TaV5W6 (Immm) by PBEsol+DMFT -> largest lasting moment of a d shell in the paramagnet 0.121 μB, largest instantaneous moment of a d shell 1.787 μB, mass enhancement of the quasiparticles 1.101
InGaAl8As4Sb6 (Pm) by LDA -> volume 26.3 Å³/atom
HfGeO4 (I4_1/a), Zn substitutional on Ge (ZnGe), 1 in 4 by r²SCAN+rVV10 -> net spin moment of the cell 2 μB, largest spin moment on one atom 0.329 μB
YFeCrSi2(1 0 0) surface (I-4m2), 7.7 Å film by r²SCAN (remark: doubtful) -> work function 4.08 eV
TaNb3C2 (Pmn2_1), neutral Nb vacancy defect (VNb) (site 1 of 3), 24-atom cell by PBEsol -> density of states within about 0.4 eV of the Fermi level 0.546 states/eV per atom
mitrofanovite Pt3Te4 (R-3m), Pd substitutional on Pt (PdPt) (next to 6 Te), 8.33% Pd by rev-vdW-DF2 -> density of states within about 0.4 eV of the Fermi level 0.347 states/eV per atom
CuIn3As2Te2 (P-4m2), Mn substitutional on Cu (MnCu), 1 in 4 by PBEsol (remark: doubtful: the moment doesn't fit the electron count, so bands are partly filled on this k-mesh) -> net spin moment of the cell 4.75 μB, largest spin moment on one atom 4.134 μB
Ga7Al3 (C2/m), (100) surface, 7.4 Å film by HSE06 -> computed band gap 0.00 eV
Nb6SnS8 (P-3) by HSE06 -> density of states within about 0.4 eV of the Fermi level 0.160 states/eV per atom
InGaN2 (Amm2) by LDA -> computed widest gap near the Fermi level 0.330 eV, computed gap between filled and empty levels 0.330 eV; vs observed: In0.5Ga0.5N (alloy, wurtzite, P63mc): band gap 1.75 eV (film, 295 K, optical absorption)
KTl4Br5 (Immm), S substitutional on Br (SBr) (site 1 of 3), 1 in 15 by r²SCAN -> substitution energy 2.58 eV
ThZn4(1 0 0) surface (I4/mmm), 4.2 Å film by HSEsol (remark: doubtful) -> density of states within about 0.2 eV of the Fermi level 0.593 states/eV per atom